cubic BAs (space group F-43m) (+1.2% biaxial strain in the (001) plane) was studied in PET-OMat-S (machine-learned potential), where its volume equals 14.2 Å³ per atom. Measurements on unstrained BAs (F-43m) find a volume of 13.63 Å³/atom (diffraction).

calcite calcium carbonate was studied in PET-OMat-S (machine-learned potential), where its volume equals 12.7 Å³ per atom. When it is measured, the volume is 12.26 Å³/atom (diffraction).

Ba3Sr5 (space group I4/mmm) was studied in DFT (r2SCAN), where its volume equals 60.5 Å³ per atom.

Within DFT (r2SCAN), dilithium molybdate (Li$_{2}$MoO$_{4}$) (space group Fd-3m, No. 227) (remark: doubtful: it includes the strain energy of another functional's geometry) is found to have an E$_{f}$ of -2.31 eV per atom. In experiments on Li2MoO4 (R-3), the formation enthalpy is -363.36 kcal/mol (298 K).

Ti$_{3}$NbN$_{4}$ (space group Pm-3m, No. 221) was studied in DFT (PBE), where its average DOS within approximately ±0.2 eV of the Fermi level equals 0.443 states/eV per atom.

vacancy-ordered double perovskite cesium hexachlorotitanate was studied in DFT (PBEsol), where its lowest zone-center optical phonon frequency (negative if imaginary) equals 48.98 cm^-1.

Within DFT (r2SCAN), silver(I) nitrate (AgNO$_{3}$) (space group R-3c, No. 167) is found to have a volume of 13.0 Å³ per atom. As measured, AgNO3 (Pbca) has a volume of 12.97 Å³/atom (diffraction).

B1 rubidium bromide was studied in HSE06@PBE, where its calculated E$_{g}$ equals 5.47 eV. As measured, it has a band gap of 7.2 eV (rock salt, mostly low-temperature values).

Within PET-OMAD-S (machine-learned potential), VFe$_{2}$In (space group Fm-3m, No. 225) (remark: without LO-TO splitting) is found to have a highest optical phonon frequency at Γ of 261 cm^-1.

Within AM05, ZrNbC (space group R3m, No. 160) (using the TiNbC cell parameters) is found to have an average DOS within approximately ±0.2 eV of the Fermi level of 0.638 states/eV per atom and a Fermi-surface average of v$_{F}$ of 4.004 10⁵ m/s.

Within PBE+D3, zinc-blende indium(III) phosphide (-1.2% uniaxial deformation along [110]) is found to have a conduction-band effective mass of 0.05 m₀. Measurements on unstrained InP (F-43m) find an electron mass of 0.075 m_e (band edge).

Cs$_{3}$KH$_{4}$ (space group Pm-3m, No. 221) was studied in DFT (LDA), where its polycrystalline transverse sound velocity equals 1.578 km/s and its elastic Debye temperature θ$_{D}$ equals 174.0 K.

BeCdSSe (space group P3m1, No. 156) was studied in MACE-MPA-0 (machine-learned potential), where its lowest zone-center optical phonon frequency (negative if imaginary) equals 90.28 cm^-1.

Within DFT (PBEsol), MgZnSe$_{2}$ (space group R3m, No. 160) is found to have a cell parameter a of 4.084 Å, a lattice parameter c of 20.13 Å, a theoretical density of 4.242 g/cm^3 and a mean NN distance of 2.473 Å.

AuAgLi$_{2}$ (space group Fm-3m, No. 225) was studied in r2SCAN+rVV10, where its average DOS within approximately ±0.2 eV of the Fermi level equals 0.255 states/eV per atom and its Fermi-surface average of v$_{F}$ equals 10.17 10⁵ m/s.

B1 scandium phosphide was studied in DFT (LDA), where its ν (Hill average) equals 0.240, its polycrystalline longitudinal sound velocity equals 7.523 km/s, its polycrystalline transverse sound velocity equals 4.400 km/s and its elastic Debye temperature θ$_{D}$ equals 557.7 K.